tetragonal RuAl (P4/mmm) / MS0 / volume: 13.2 Å³ per atom; vs measured: RuAl (Pm-3m): volume 13.39 Å³/atom (diffraction)
cubic LaSrMg4 (F-43m) / r2SCAN meta-GGA / volume: 29.7 Å³ per atom
rhombohedral K3ScCl6 (R-3), +0.8% [0001] uniaxial strain / MACE-MPA-0 (machine-learned potential) / volume: 31.9 Å³ per atom
monoclinic La3H3I2ClBr3 (Cm) / r2SCAN+D3(BJ) / volume: 27.2 Å³ per atom
fcc Ir (Fm-3m), -0.75% uniaxial strain along [111] / MEAM (force field) / volume: 14.1 Å³ per atom; vs measured: unstrained Ir (Fm-3m): volume 14.15 Å³/atom (diffraction)
rhombohedral CdHg3S3Se (R3m) / SevenNet-0 (machine-learned potential) / volume: 27.8 Å³ per atom
Te2SeSO8 (Cm) / MACE-MPA-0 (machine-learned potential) / volume: 16.4 Å³ per atom
tetragonal LaRh2PtB (P4/mmm) / HSE06 hybrid DFT / volume: 15.7 Å³ per atom
ThCr2Si2-type LaCo2P2, at p = 4 GPa / MACE-MPA-0 (machine-learned potential) / volume: 15.3 Å³ per atom
rhombohedral In3AlBi4 (R3m) / PET-OMat-S (machine-learned potential) / volume: 38.6 Å³ per atom
monoclinic HfS3 (P2_1/m), -3% [010] uniaxial strain / optB88-vdW / volume: 20.4 Å³ per atom
hexagonal MoO3 (P6_322) / MACE-MPA-0 (machine-learned potential) / volume: 12.2 Å³ per atom; vs measured: MoO3 (Pnma): volume 12.68 Å³/atom (diffraction)